Calculated properties

When MgHg3Zn2Te6 (P3m1) is calculated with DFT-PBEsol, the volume is 32 Å³/atom.
When SiO2 (Cc) (-4.5% uniaxial strain parallel to [100]) is calculated with PBE+D3, the volume is 14 Å³/atom. In the lab, unstrained SiO2 (Cc) shows a volume of 14.74 Å³/atom (diffraction).
We ran PET-OMat-S (machine-learned potential) on cubic perovskite SrTiO3 (+4.5% isotropic strain within the (001) plane) and found that its volume is 13 Å³/atom. As measured, unstrained SrTiO3 (Pm-3m) has a volume of 11.91 Å³/atom (diffraction).
We ran PET-MAD-S 1.6 (machine-learned potential) on InGaAsSb (Pmm2) (+1.2% biaxial strain in the (100) plane) and found that its volume is 29 Å³/atom.
When PtNiGe2 (Pmc21) is calculated with DFT-PBE, the volume is 15 Å³/atom.
We ran r²SCAN+D3(BJ) on Sc2Zr2O7 (Fd-3m) and found that its volume is 12 Å³/atom.
When LuMn5Sn (Pnma) is calculated with DFT-PBE, the volume is 15 Å³/atom.
We ran DFT-PBE on Ti2RuIrO8 (Cmm2) (-3% uniaxial strain parallel to [010]) and found that its volume is 11 Å³/atom.
When KLaZr2O6 (Fm-3m) is calculated with AM05, the volume is 14 Å³/atom.
When ε-InSe is calculated with DFT (LDA), the volume is 28 Å³/atom.
We ran GFN1-xTB (tight binding) on brookite TiO2 and found that its volume is 10 Å³/atom. Experiment gives it a volume of 10.72 Å³/atom (diffraction).
When γ-TiAl (P4/mmm) (+2% uniaxial strain along [100]) is calculated with revTPSS, the volume is 16 Å³/atom.
When NaCl-type NaI (-1.5% uniaxial strain parallel to [111]) is calculated with DFT-r2SCAN, the volume is 34 Å³/atom. In experiments on unstrained NaI (Fm-3m), the volume is 33.90 Å³/atom (diffraction).
We ran DFT-PBEsol on InGa2AlS6 (Cm) and found that its volume is 20 Å³/atom.
When YScGaN3 (Imm2) is calculated with BLYP, the volume is 13 Å³/atom.
We ran DFT-PBEsol on Fe2SeTe (Pmmn) and found that its volume is 16 Å³/atom.